Calculated properties

Q: What does PBE give for GaScNAs (P3m1)?
A: The volume is 18 Å³ per atom.

Q: What does PET-OMat-S (machine-learned potential) give for Ti$_3$W$_3$C$_5$ (Cm)?
A: The volume is 11 Å³ per atom.

Q: What does MACE-MPA-0 (machine-learned potential) give for AlNb$_3$ (R$\bar{3}$m)?
A: The bulk modulus is 176 GPa.
In experiments on AlNb3 (Pm-3n), the bulk modulus is 177 GPa (powder).

Q: What does HSE06@PBE give for ordered Ga$_{0.8}$Al$_{0.2}$P (Imm2) ((001)-plane biaxial strain: -1.2%)?
A: The theoretical smallest direct gap is 2.442 eV.